Ni4Al3Si2 in R-3m by r²SCAN -> formation enthalpy -0.6 eV/atom
cubic zinc indium telluride in Fd-3m by HSE06+D3 -> formation enthalpy -0.4 eV/atom
tetragonal lithium orthomolybdate in I-42d by PBE -> formation enthalpy -2.2 eV/atom [experiment: Li2MoO4 (R-3): formation enthalpy = -1520 kJ/mol (298.15 K, National Bureau of Standards evaluation of thermochemical measurements)]
orthorhombic BiPdSr in Pnma by r²SCAN -> formation enthalpy -0.8 eV/atom
rhombohedral CsCuSe in R-3c by r2SCAN+rVV10 -> formation enthalpy -0.7 eV/atom
Hf4H7 in P-42m, no spin by r²SCAN -> formation enthalpy -0.5 eV/atom
orthorhombic As3Rh2 in Pbcn by PBE -> formation enthalpy -0.3 eV/atom
LiBH4 in P42/nmc by r²SCAN -> formation enthalpy -0.3 eV/atom [experiment: LiBH4 (Pnma): formation enthalpy = -190.46 kJ/mol, or -0.329 eV/atom (single crystal, 298.15 K, solution calorimetry)]